Calculated properties

1. Mn2Co2PdPt5Ni6 [Fmm2]: PBEsol+DMFT largest lasting moment of a d shell in the paramagnet 3.890 μB, largest instantaneous moment of a d shell 4.007 μB
2. SnSi2 [P3m1]: GFN1-xTB (tight binding) volume 25.4 Å³/atom
3. Ga2AlPAs2 [P3m1]: GFN1-xTB (tight binding) bulk modulus 61 GPa
4. C14H18Au2Cl4N2 [C2/m]: HSE06+D3 lattice constant a 17.63 Å, lattice constant b 6.796 Å, lattice constant c 8.139 Å, density 2.719 g/cm³, mean distance to the nearest neighbour 1.300 Å, β of the conventional cell 110.0 ° [measured: a = 17.773, b = 6.84, c = 8.373 Å (single crystal, 298 K, single-crystal X-ray diffraction, on the paper's own axes)]
5. ScCoGa5 [P4/mmm]: PET-OMat-S (machine-learned potential) volume 16.3 Å³/atom
6. Ti4AlSiC2 [P-6m2]: PET-OMat-S (machine-learned potential) shear modulus (Hill average) 113.1 GPa, Young's modulus (Hill average) 270.4 GPa, elastic constant C11 289.8 GPa, elastic constant C12 79.73 GPa, elastic constant C13 67.25 GPa, elastic constant C33 323.1 GPa
7. CH3SiNO [Pnma]: DFT-PBEsol (remark: doubtful) electron effective mass 1.13 m_e
8. Sr2CdSeO6 [Fm-3m]: DFT (r2SCAN) formation energy -1.94 eV/atom
9. Ba6Ni5O15 [R32], +1% biaxial strain in the (10-10) plane: DFT (r2SCAN) lattice constant c 12.86 Å, density 6.143 g/cm³, mean distance to the nearest neighbour 2.043 Å, shortest distance from Ni to its first shell of neighbours 1.838 Å, longest distance from Ni to its first shell of neighbours 2.165 Å, strain normal to the (10-10) plane -0.767 % [measured: unstrained Ba6Ni5O15 (R32): a = 9.889, c = 12.867 Å (single crystal, single-crystal X-ray diffraction)]
10. Al3Ni4 [I4/mmm]: DFT (r2SCAN) density 6.319 g/cm³, mean distance to the nearest neighbour 2.411 Å, lattice constant a 2.961 Å, lattice constant c 18.93 Å, mean distance from the Al site to its first shell of neighbours 2.647 Å
11. Sn4NO [I41md]: DFT (r2SCAN) volume 23.4 Å³/atom
12. Ag3NbSe3Te [R3m]: DFT (r2SCAN) hole mass (harmonic mean over directions) 0.592 m_e, median energy of the optical transitions 4.349 eV
13. Fe6BP2 [P-62m], spins ferromagnetic: DFT (r2SCAN) lattice constant a 5.960 Å, lattice constant c 3.050 Å, density 7.219 g/cm³, mean distance to the nearest neighbour 2.226 Å
14. RbLiGeF6 [P312], +1% biaxial strain in the (11-20) plane: DFT-PBEsol median energy of the optical transitions 15.22 eV, energy relative to the unstrained cell 0.087 meV/atom, mean in-plane stress, positive in tension 0.473 GPa
15. TlGeTe3 [P2_1/m], at 2 GPa: LAK (remark: doubtful: the cells may differ in a second way, such as a distortion that only some of them made, so their differences needn't come from the stated change) density of states within about 0.2 eV of the Fermi level 0.334 states/eV per atom
16. Co2AlSi2 [P-3m1], +2.25% shear strain between [1-100] and [11-20]: vdW-DF2 computed band gap 0.00 eV
17. CaCu2GeS4 [I-42m]: rSCAN volume 20.4 Å³/atom
18. brannerite-type zinc metavanadate, -1% uniaxial strain along [001]: DFT (r2SCAN) longest distance from O to its first shell of neighbours 1.846 Å, mean transverse strain 0.152 %
19. ordered Li2Si0.5Ge0.5S3 [Cm], +1.5% biaxial strain in the (001) plane: PET-MAD-S 1.6 (machine-learned potential) volume 20.2 Å³/atom
20. ordered Sr0.5Ca0.5N2 [C2]: HISS+SOC volume 14.6 Å³/atom
21. Rb2NiF5 [P4/mmm], spins ferromagnetic: DFT (r2SCAN) lattice constant a 5.964 Å, lattice constant c 4.026 Å, density 3.764 g/cm³, mean distance to the nearest neighbour 2.122 Å
22. CrAsSiO [Pmma]: DFT (r2SCAN) density of states within about 0.2 eV of the Fermi level 0.394 states/eV per atom, spin polarisation near the Fermi level 9.36 %, largest spin moment on one atom 2.955 μB
23. AlAsSe [P2_1/m]: r2SCAN+rVV10 (remark: doubtful: it includes the strain energy of another functional's geometry) formation energy -0.61 eV/atom
24. CrPt4Ni3 [I4/mmm], -3.6% uniaxial strain along [001]: PBEsol+DMFT largest lasting moment of a d shell in the paramagnet 2.600 μB, largest instantaneous moment of a d shell 3.081 μB